Simulation summary

1. Zn₇Mo₆O₂₄ in P1̄: r2SCAN+U crystallographic density D_x 4.61 g/cc, formation energy with respect to competing phases 65 meV per atom
2. Pd₃S₂(101̄4) surface in R32: r²SCAN DFT-r2SCAN adsorption energy of atomic oxygen 1.79 eV
3. scheelite SrWO4 in I41/a, Fe on Sr's site: the study of a defect in HSE06 (with r2SCAN's lattice and size correction) donor level below the CBM (HSE06) 4.05 eV, HSE06 defect acceptor level above the VBM 5.27 eV, HSE06 energy separation between the deepest defect level and the nearest band edge 2.09 eV
4. Mg₈Sc₁₅AlO₃₂ in R3̄m: PBE0 cell volume per atom 11.8 Å³ per atom
5. scheelite-type ZrGeO₄: DD-RSH-CAM with spin-orbit coupling theoretical DD-RSH-CAM minimum direct gap minus fundamental gap 0.18 eV
6. InAsTe₂ in R3̄m: r2SCAN+rVV10 heat of formation -0.10 eV/atom
7. NaSn2S3 in Immm, (110) surface: RPBE work function Φ 3.86 eV
8. Ta₄Mo₃Ir(001) surface in Pmmm: r²SCAN surface energy 2.75 J m-2
9. Pd₁₇Se₁₅ in Pm3̄m, NM calculation: r²SCAN cell volume per atom 19.1 Å³ per atom; vs experiment: Pd17Se15 (Pm-3m): volume 18.64 Å³/atom (diffraction)
10. ZnInGeAs₃ in I4̄2d: r²SCAN net spin moment 0.00 μB per atom
11. BiNbO4 in Pnna, interstitial Cl: r2SCAN, against HSE06's band edges donor ionization energy 2.78 eV, acceptor charge transition level referenced to the VBM 1.57 eV, trap depth of the deepest defect level, relative to the nearest band edge 1.57 eV
12. Ir2Sn3 in P63/mmc, (21-30) surface: GGA-PBEsol surface energy 1.29 J m-2
13. Mn2TiSe6 in P-3m1: r2SCAN+rVV10 heat of formation -0.89 eV/atom
14. LuInO3 in P63cm, (21-30) surface: r²SCAN surface energy 1.14 J m-2
15. HgNi2Se3 in P-3m1: r²SCAN cell volume per atom 19.1 Å³ per atom
16. KCu₃Se₂ in C2/m: r²SCAN crystallographic density D_x 5.46 g/cc, formation energy with respect to competing phases 23 meV per atom, cohesion energy 3.45 eV/atom
17. AgInW₂O₈ in P2/c: HSE heat of formation -1.79 eV/atom
18. LaPr₃Ga₄O₁₂ in Pm: HSE heat of formation -2.75 eV/atom
19. Ba₄AuSi₃(001) surface in Pmm2: r²SCAN (remark: on the first side of (001), next to Au and Ba) E_a(H₂* dissociation, r2SCAN) 0.12 eV, r2SCAN TS energy for H₂ dissociation relative to the gas-phase molecule and clean surface -0.04 eV, E_FS(H₂ dissociation, adjacent fragments, r²SCAN) -0.96 eV
20. Rh₁₆Pt₇Cu in Cm: r²SCAN bulk modulus K 274 GPa
21. In₇SbSe₂₀ in Cm: r2SCAN+rVV10 theoretical band gap 0.94 eV
22. KCaCl₃(121) surface in Pnma: r2SCAN+rVV10 surface energy 0.41 J m-2
23. Cs₂BiSb₂ in Fmmm: r2SCAN+rVV10 net spin moment 0.00 μB per atom
24. LiTaO₂ in P6₃/mmc, interstitial Mg: r²SCAN (remark: with one Li atom pushed out of its site) effective volume of one added magnesium atom 9.0 Å³